Simulation summary

According to HSE06, the neutral O interstitial in orthorhombic Ti₂HfC (Cmmm) (36-atom supercell, elemental reference states) (remark: doubtful: it includes the strain energy of another functional's geometry) has a formation enthalpy of -5.20 eV.
At the LDA (VWN) level, orthorhombic Cr₃TiTa₂P₃ (Amm2) (remark: doubtful: it includes the strain energy of another functional's geometry) shows a TaCrP–TiCrP mixing energy (P-62m endmembers as reference) of -21.24 meV atom⁻¹.
According to rVV10, a neutral Mo self-interstitial in hexagonal ordered W₀.₅Mo₀.₅Se₂ (P-6m2) (supercell of 24 atoms) (remark: doubtful: the moment doesn't fit the electron count, so bands are partly filled on this k-mesh) has a total spin moment per cell of 0.534 μB and a maximum local spin moment of 0.248 μB.
At the r2SCAN level, the (100) surface plane of tetragonal TiZnBaSe₄ (P4/nbm) (8.1 Å thin film) shows a computed band gap of 2.06 eV.
According to r2SCAN, a neutral Mg vacancy (site 2 of 3) in SrMg5Y4 (P4/mmm) (40-atom cell, from the pure elements) has a formation enthalpy of 1.31 eV.
At the r2SCAN level, a neutral Ag vacancy in Ba3MgAg2 (P4/mmm) (24-atom cell, from the pure elements) shows a formation enthalpy of 0.53 eV.
At the LDA level, orthorhombic Na₂CsH₃ (Immm) shows an effective mass of electrons of 0.44 m₀.
At the HISS level, the (101) surface of Ti4MoIr5 (P4/mmm) (8.5 Å film) shows a work function of 3.76 eV.
At the SOGGA11 level, triclinic InSc₃Ga₂N₆ (P1) shows an effective mass of electrons of 0.34 m₀.
According to PBEsol, Hg at the Zn position in wurtzite zinc telluride (P6₃mc) (1 out of 18) has a computed maximum gap around the Fermi energy of 1.120 eV and a computed electronic gap between occupied and empty levels of 1.120 eV. Experimentally, ZnTe (P63mc) has a band gap of 2.3 eV (nanostructure, micro-photoluminescence of single nanowires at room temperature).
According to r2SCAN, the (100) surface plane of tetragonal Ni₂CoMoSi₅ (I-4m2) (5.6 Å thin film) has a work function of 4.69 eV.
At the PBEsol level, the (010) surface of Ca3Ir2Ge4 (C2/m) (8.6 Å film) shows an E_surf of 1.11 J/m².
According to HSE06, a neutral Au vacancy (site 1 of 7) in PdAu14In (Amm2) (32-atom cell) has a N(E) within ~0.4 eV of EF of 0.225 states/eV per atom.
At the r²SCAN+SOC level, the (001) surface plane of tetragonal TaTiGe (I4/mmm) (21.2 Å thin film) shows a work function of 3.61 eV.
At the PBEsol level, Ti2RuFe2IrZn2 (P-4m2) shows a cell volume per atom of 13.0 Å³ per atom.
According to r2SCAN, W at the Sn position in rock-salt stannous selenide (Fm-3m) (1 out of 16) has an energy of substitution of 3.07 eV.
According to LDA, a sheet of Sn3TeSe8 (R-3m) (2 layers) has an ionization potential (IP) of 5.80 eV.
At the PBEsol level, the (111) surface plane of fcc cobalt metal (10.0 Å thin film) shows a computed band gap of 0.00 eV. Measurements on bulk Co (A1, Fm-3m) find a band gap of 0 eV (metallic, no gap).
According to r²SCAN+rVV10, a neutral vacancy on the Cs sublattice in cubic MoKCs₂F₆ (Fm-3m) (supercell of 30 atoms) has a total spin moment per cell of 8 μB and a maximum local spin moment of 1.926 μB.
At the SevenNet-l3i5 (machine-learned potential) level, a neutral B-on-Zn antisite in Sc2Rh5ZnB2 (P4/mbm) (40-atom cell, from the pure elements) shows a formation enthalpy of 1.45 eV.
At the r2SCAN level, orthorhombic Sn₂RhCo₃Sc₂ (Fmmm) shows a computed band gap of 0.00 eV.
At the MACE-MPA-0 (machine-learned potential) level, Ba2NbO4 (I4/mmm) shows a lowest Γ-point phonon frequency excluding acoustic modes (imaginary reported as negative) of 69.42 cm-1.
According to MACE-MPA-0 (machine-learned potential), cubic barium zirconium oxide (Pm-3m) has a vL (polycrystal) of 6.654 km s⁻¹, an aggregate shear-wave velocity VS of 3.789 km s⁻¹ and a Debye temperature ΘD from the average sound velocity of 503.7 K. When BaZrO3 (Pm-3m) is measured, the Debye temperature is 544 K (from elastic constants, ultrasonic pulse echo).
At the r2SCAN level, Mn at the Co position in tetragonal AlCo₂U₂ (P4/mbm) (1 out of 12) shows a N(E) within ~0.4 eV of EF of 1.667 states/eV per atom.
According to AM05, the (110) surface of Ti2WAl (Fm-3m) (6.7 Å film) has a work function of 4.12 eV.
According to LDA, AgAuSn8 (C222) has a N(E) within ~0.4 eV of EF of 0.438 states/eV per atom.
According to PBEsol, a neutral vacancy on the Hf sublattice in cubic ordered Hf₀.₅Zr₀.₅V₂ (F-43m) (24-atom supercell, elemental reference states) has a formation enthalpy of 3.54 eV.
According to PBEsol, Nb at the Ti position (site 2 of 2) in hexagonal GaTi₄C₂As (P-6m2) (1 out of 16) has a N(E) within ~0.4 eV of EF of 0.471 states/eV per atom.
At the PET-OMat-S (machine-learned potential) level, a neutral Bi-on-Mg antisite defect in monoclinic BiMg₂Na₃O₆ (C2/m) (36-atom supercell, elemental reference states) shows a formation enthalpy of 4.57 eV.
According to optB88-vdW, hexagonal ordered Hf₀.₂₅Zr₀.₅Ti₀.₂₅N (P-6m2) has a computed band gap of 0.00 eV.
At the HSE06 level, a (110) film of PdCuZnAl (about 11 Å thick) shows a computed band gap of 0.00 eV.
At the r2SCAN level, a (10-10) surface slab of CsBr (caesium bromide) (with a thickness of about 13 Å) shows a computed band gap of 4.53 eV.